Simulation summary

When the (110) face of ScVGe4 (F222) (4.3-Å-thick slab) is calculated with DFT-PBEsol, the electronic DOS in a window of about ±0.2 eV centered on the Fermi energy is 0.633 states/eV per atom.
When the (110) surface of galena (PbS) (Fm-3m) (6.4 Å film) is calculated with DFT-PBE, the surface energy σ is 0.57 J m⁻².
When a sheet of ScVAs2Br2 (Pm) (1 layer) is calculated with PBE+D3(BJ) (remark: doubtful), the E_vac − E_VBM is 5.13 eV.
We ran DFT-r2SCAN on a neutral H_i center in CaO (I4/mmm) (32-atom supercell at +3% equibiaxial strain parallel to (001), O-rich growth conditions) and found that its defect formation enthalpy ΔHf is 2.94 eV.
When Cs3SrPb2Cl9 (P-3m1) is calculated with PBE0 (remark: doubtful: it includes the strain energy of another functional's geometry), the E_mix (ref. CsPbCl3 and CsSrCl3, both Pm-3m) is 3.985 meV atom⁻¹.
We ran PBE+D3(BJ) on AlGaMgS4 (R3m) and found that its formation energy is -1.02 eV/atom.
We ran DFT-r2SCAN on the (10-10) face of Mo3CrN4 (P-3m1) (4.9-Å-thick slab) (remark: doubtful) and found that its work function is 4.84 eV.
When Al substituting for Si (site 2 of 2) in YSi2NbO8 (I-4) (1 in 4) is calculated with DFT-PBE, the calculated largest gap near EF is 2.469 eV and the calculated gap between the highest occupied and lowest unoccupied levels is 0.000 eV.
We ran RPBE on a neutral V_N center (next to 2 Hf, 2 Ti and 2 Zr) in Hf2ZrTi2N5 (C2/m) (vs. pure elements, 30 atoms/cell) (remark: doubtful: it includes the strain energy of another functional's geometry) and found that its defect formation enthalpy ΔHf is 3.05 eV.
We ran DFT-PBE on beta-Co and found that its electronic DOS in a window of about ±0.4 eV centered on the Fermi energy is 1.115 states/eV per atom, its spin polarization near the Fermi level is -61.63 % and its largest local magnetic moment (spin contribution) is 1.690 μB. In experiments on Co (cubic close-packed (fcc), nanocrystalline, Fm-3m), the ordered moment is 1.8 μB (film, 21.6 nm, for Co, 300 K, SQUID magnetometry).
We ran DFT-HSE06 on the (11-20) surface of Al2CS (R3m) (3.4 Å film) and found that its calculated electronic band gap is 2.64 eV.
We ran DFT-PBEsol on Na6MnCl8 (Fm-3m) and found that its Voigt–Reuss–Hill shear modulus is 13.10 GPa, its Hill-averaged Young's modulus is 32.88 GPa, its C11 is 45.03 GPa, its C12 is 11.05 GPa, its C44 is 10.99 GPa and its largest local magnetic moment (spin contribution) is 4.337 μB.
We ran PET-OMat-S (machine-learned potential) on GaAl4As5 (Imm2) and found that its wavenumber of the lowest-lying optical phonon at the Brillouin zone centre (negative if imaginary) is 68.52 1/cm.
We ran DFT-PBE on the (11-20) face of GeSi3C3Sn (P3m1) (3.4-Å-thick slab) and found that its calculated direct band gap is 0.742 eV.
When a neutral V_W center in WTaN2 (P-6m2) (36-site supercell) is calculated with DFT-PBEsol, the electronic DOS in a window of about ±0.4 eV centered on the Fermi energy is 0.190 states/eV per atom.
When BiSbSe3 (R3m) (with -0.5% equibiaxial strain applied parallel to (0001)) is calculated with PBE0, the calculated largest gap near EF is 0.907 eV and the calculated gap between the highest occupied and lowest unoccupied levels is 0.907 eV.
When Sc3Al2N5 (C2/m) is calculated with TPSS, the calculated electronic band gap is 0.65 eV.
When the (11-20) face of AlBNSb (R3m) (6.8-Å-thick slab) is calculated with DFT-PBEsol, the average nearest-neighbour interatomic distance is 1.774 Å, the film thickness t from the outermost nuclear positions is 6.215 Å and the shortest interatomic contact is 1.422 Å.
We ran DFT-PBEsol on Al4SnSiO10 (Amm2) and found that its Voigt–Reuss–Hill shear modulus is 95.88 GPa, its Hill-averaged Young's modulus is 247.5 GPa, its largest normal-mode wavenumber at the simulation cell's Brillouin-zone center is 909.4 1/cm, its E_mix (ref. Al2SiO5 and Al2SnO5, both Cmcm) is 15.15 meV atom⁻¹, its νH is 0.291 and its polycrystalline longitudinal sound velocity is 8.755 km s⁻¹.
When rock-salt TiN (Fm-3m) is calculated with DFT-PBE, the electronic DOS in a window of about ±0.4 eV centered on the Fermi energy is 0.425 states/eV per atom.
We ran DFT-r2SCAN on the (10-10) face of β-KBiS2 (4.8-Å-thick slab) and found that its calculated direct band gap is 0.784 eV. In the lab, bulk KBiS2 (alloy, Fm-3m) shows a band gap of 1.23 eV (diffuse reflectance).
When a neutral Zn vacancy (next to 3 S and 1 Te) in Zn4SSeTe2 (P3m1) (32-atom cell, from the pure elements) is calculated with DFT-r2SCAN (remark: doubtful), the defect formation enthalpy ΔHf is 2.77 eV.
When chalcopyrite MgSiAs2 is calculated with DFT-PBEsol, the B0 is 62 GPa.
When the (0001) face of β-Si3N4 (4.4-Å-thick slab) is calculated with PBE+D3(BJ), the conduction band minimum below the vacuum level is 4.65 eV. Measurements on Si3N4 (amorphous) find an electron affinity of 2.1 eV.
When the (010) face of CoCuSi2 (Pmn21) (10.3-Å-thick slab) is calculated with DFT-PBE, the calculated electronic band gap is 0.00 eV.
When the (001) surface of MgCuAl2 (Cmcm) (14.1 Å film) is calculated with DFT (LDA), the electronic DOS in a window of about ±0.2 eV centered on the Fermi energy is 0.379 states/eV per atom.
We ran DFT-PBEsol on InTe (C2/m) and found that its formation energy is -0.27 eV/atom. Experiment gives InTe (I4/mcm) a formation enthalpy of -71.2 kJ/mol, or -0.369 eV/atom (298.15 K, direct synthesis in a calorimetric bomb).
When Si substituting for Al in rock-salt AlAs (Fm-3m) (1 in 16) is calculated with PET-OMAD-S (machine-learned potential), the substitutional energy is 0.69 eV.
When the (110) surface of TiRuNiGa (P4mm) (8.7 Å film) is calculated with DFT-PBEsol, the work function is 4.60 eV.
When the (11-20) face of InAlAsSb (P3m1) (6.5-Å-thick slab) is calculated with DFT (LDA), the calculated direct band gap is 1.031 eV.
We ran DFT (LDA) on Fe2CoNi (P4/mmm) and found that its average volume per atom is 10.6 Å³ per atom.
When TaNb5C2N4 (Cm) is calculated with PET-OMat-S (machine-learned potential), the B0 is 279 GPa.